- HfY$_{2}$N$_{3}$ [I4/mmm]: PET-OMAD-S (machine-learned potential) cell volume per atom 13.2 A^3/atom
- Al$_{4}$Mo$_{2}$Nb$_{3}$Ti [P1]: GGA-PBEsol cell volume per atom 16.0 A^3/atom
- Bi$_{2}$Se$_{3}$ (bismuth selenide) [Cm]: GFN1-xTB (tight binding) cell volume per atom 25.8 A^3/atom [expt.: Bi2Se3 (R-3m): volume 28.38 Å³/atom (diffraction)]
- Y$_{4}$CSn$_{2}$ [I4/mmm]: r²SCAN+rVV10 cell volume per atom 25.9 A^3/atom
- Pd$_{5}$Se$_{4}$ [P2$_{1}$/c]: LDA cell volume per atom 18.1 A^3/atom
- InRh$_{2}$Nb$_{2}$Sb [I$\bar{4}$2d]: PET-OMAD-S (machine-learned potential) cell volume per atom 19.1 A^3/atom
- Li$_{2}$Rb$_{2}$SiO$_{4}$ [P$\bar{1}$]: GGA-PBEsol cell volume per atom 14.1 A^3/atom
- SrBa$_{2}$Si$_{3}$O$_{9}$ [R$\bar{3}$m]: r²SCAN cell volume per atom 11.5 A^3/atom
- Y$_{2}$O$_{2}$Cl$_{5}$ [Cmmm]: GGA-PBEsol cell volume per atom 25.3 A^3/atom
- ZrS$_{3}$ (zirconium trisulfide) [P2$_{1}$/m]: r²SCAN+D3(BJ) cell volume per atom 20.8 A^3/atom
- AlLiK$_{2}$H$_{6}$ [Fm$\bar{3}$m]: TPSSh cell volume per atom 11.5 A^3/atom
- Zn$_{2}$CdS$_{3}$ [R3m]: Stillinger-Weber (force field) cell volume per atom 21.4 A^3/atom
- CoNbP [P$\bar{6}$2m]: PET-OMat-S (machine-learned potential) cell volume per atom 13.0 A^3/atom
- ZrCoPt2 [I4/mmm]: SevenNet-l3i5 (machine-learned potential) cell volume per atom 15.8 A^3/atom
- α-diniobium carbide [Pnma]: r²SCAN cell volume per atom 14.1 A^3/atom
- SrCaCuSb [I-4m2]: SevenNet-l3i5+D3(BJ) (machine-learned potential) cell volume per atom 26.8 A^3/atom
- MnCO3 [No. 13]: PET-OMat-S+D3(BJ) (machine-learned potential) (remark: not the ground state) cell volume per atom 10.9 A^3/atom [expt.: MnCO3 (R-3c): volume 10.28 Å³/atom (diffraction)]
- PbSr$_{3}$O$_{4}$ [Pm$\bar{3}$m]: WC cell volume per atom 17.0 A^3/atom
- Lu2O2Se [P63/mmc]: r²SCAN cell volume per atom 16.2 A^3/atom
- Cu$_{6}$Pt$_{5}$Pd$_{2}$NiCo$_{2}$ [P1]: EAM (force field) cell volume per atom 13.0 A^3/atom
- Ni$_{4}$Pd$_{3}$ [R3m]: PET-OMat-S (machine-learned potential) cell volume per atom 12.9 A^3/atom
- SnPt$_{2}$ [I4/mmm]: r²SCAN cell volume per atom 19.3 A^3/atom
- InCr$_{2}$Cl$_{6}$ [P$\bar{3}$1m]: GGA-PBEsol cell volume per atom 25.4 A^3/atom
- HRhS$_{2}$ [Pmn2$_{1}$]: r²SCAN+D3(BJ) cell volume per atom 15.6 A^3/atom
- BaSrIrAl [Cm]: GGA-PBEsol cell volume per atom 33.6 A^3/atom
- Cu$_{4}$Ni$_{3}$ [C2/m]: r²SCAN+rVV10 cell volume per atom 11.1 A^3/atom
- AgCuAl [P21/m]: EAM (force field) cell volume per atom 15.5 A^3/atom
- PtSn$_{2}$NbTe$_{4}$Se$_{4}$ [P2/m]: rev-vdW-DF2 cell volume per atom 27.0 A^3/atom
- Zr2NbCo4Ge4 [Imm2]: SevenNet-0 (machine-learned potential) cell volume per atom 14.9 A^3/atom
- TaNbAl2F10 [C2/m]: r²SCAN cell volume per atom 12.3 A^3/atom
- Ca4N2ClI [R-3m]: PET-OMAD-S (machine-learned potential) cell volume per atom 20.2 A^3/atom
- TaSrF$_{7}$ [P2$_{1}$/m]: PET-MAD-S 1.6+D3(BJ) (machine-learned potential) cell volume per atom 12.9 A^3/atom